Calculations on Sr3Sn2GeF18 (R32) with rVV10 yield a computed energy gap of 5.39 eV.
Calculations on NaH6PO6 (P2_12_12_1) (pressurized to 2.5 GPa) with PBEsol yield a computed energy gap of 5.61 eV.
Calculations on MgCo2O4 (Fd-3m) with r²SCAN (remark: doubtful) yield a computed energy gap of 1.72 eV.
With HSE06, we obtain for B5AlN4P2 (R3) (biaxially strained by +1% in the (0001) plane) a computed energy gap of 3.39 eV.
With HSE06, we obtain for LaCuPb (P63mc) (+0.75% biaxial strain in the (10-10) plane) a computed energy gap of 0.00 eV.
Calculations on TiMo2S2Se4 (P3m1) (uniaxial strain ε = -1% along [1-100]) with rev-vdW-DF2 yield a computed energy gap of 0.00 eV.
With GW (G0W0 from PBE), we obtain for D022 niobium trialuminide (I4/mmm) a computed energy gap of 0.00 eV. In experiments on NbAl3 (tI8 (Al3Ti type), I4/mmm), the band gap is 0 eV (a metal, no gap).
Calculations on W3Pb (Pm-3n) with SCAN yield a computed energy gap of 0.00 eV.
With r²SCAN, we obtain for Na4SeO5 (I4) a computed energy gap of 2.08 eV.
Calculations on Mn3B4 (Immm) (+2% equibiaxial strain in (010), other strain components zero) with PBEsol+DMFT yield a computed energy gap of 0.00 eV. When unstrained Mn3B4 (Immm) is measured, the band gap is 0 eV (metallic, no gap).
With HSE06, we obtain for CuAsS (Pbcn) a computed energy gap of 0.94 eV.
With N12, we obtain for ScGaSi2 (P-3m1) a computed energy gap of 0.00 eV.
Calculations on Ga3AlN3Sb (Pm) with HSE06 yield a computed energy gap of 0.00 eV.
With LDA, we obtain for rutile tungsten(IV) oxide (P4_2/mnm) (pressurized to 4.5 GPa) a computed energy gap of 0.00 eV.
Calculations on Zr3RuZn2 (I4/mmm) (I4/mmm-ordered, unlike-pair fraction 56%) with HSE06 yield a computed energy gap of 0.00 eV.
Calculations on ordered Sn0.1Ge0.9 (I-4m2) with vdW-DF-cx yield a computed energy gap of 0.00 eV. In the lab, Sn0.1Ge0.9 (alloy, Fd-3m) shows a smallest direct gap of 0.53 eV (film, 59 nm, 82 K, photovoltage spectroscopy).
Calculations on TiBr2I2 (Cmmm) with r2SCAN+D3(BJ) yield a computed energy gap of 0.46 eV.
With HSE06, we obtain for FeMn2S4 (C2/m) (remark: doubtful: the cell isn't fully relaxed) a computed energy gap of 0.00 eV.
With HSE06, we obtain for Tl2WBr6 (Fm-3m) (biaxially strained by -2% in the (111) plane) (remark: doubtful: the cell isn't fully relaxed) a computed energy gap of 0.00 eV.
Calculations on C9H7N5 (P-1) (pressurized to 1.5 GPa) with PBEsol yield a computed energy gap of 3.58 eV.
With BEEF-vdW, we obtain for VCuAl (P4/nmm) (-1.5% equibiaxial strain in (100), other strain components zero) a computed energy gap of 0.00 eV.
Calculations on In2Ga5As6Sb (R3m) with PBEsol yield a computed energy gap of 0.00 eV.
With rev-vdW-DF2, we obtain for TiNi2Si6 (P-3m1) (biaxially strained by -2% in the (0001) plane) a computed energy gap of 0.00 eV.
Calculations on FeCoPdNi (P2/m) with PBEsol yield a computed energy gap of 0.00 eV.
With evGW@r2SCAN, we obtain for Ba2HgAs2 (Cmc21) (-0.8% biaxial strain in the (001) plane) a computed energy gap of 0.49 eV.
With HSE06, we obtain for ZrRhGa (P6_3/mmc) a computed energy gap of 0.00 eV.
With HSE06, we obtain for ordered Hf0.8Zr0.2Fe (P4/mmm) a computed energy gap of 0.00 eV.
Calculations on cesium trichlorovanadate(II) (P6_3/mmc) (biaxially strained by +0.5% in the (0001) plane) with HSE06 (remark: doubtful: the run may have ended in a false, metastable or unconverged electronic or spin state) yield a computed energy gap of 0.00 eV.
Calculations on iodotrifluoromethane (Cmc2_1) (biaxially strained by -1.5% in the (010) plane) with LDA yield a computed energy gap of 3.31 eV.
Calculations on Co3Cu (P-6m2) (+1.6% biaxial strain in the (0001) plane, other dimensions held) with PBEsol yield a computed energy gap of 0.00 eV.
With WC, we obtain for CuGe2Bi3 (Cc) (pressurized to 1 GPa) a computed energy gap of 0.00 eV.
With HSE06, we obtain for TlGaF6 (R-3) a computed energy gap of 4.95 eV.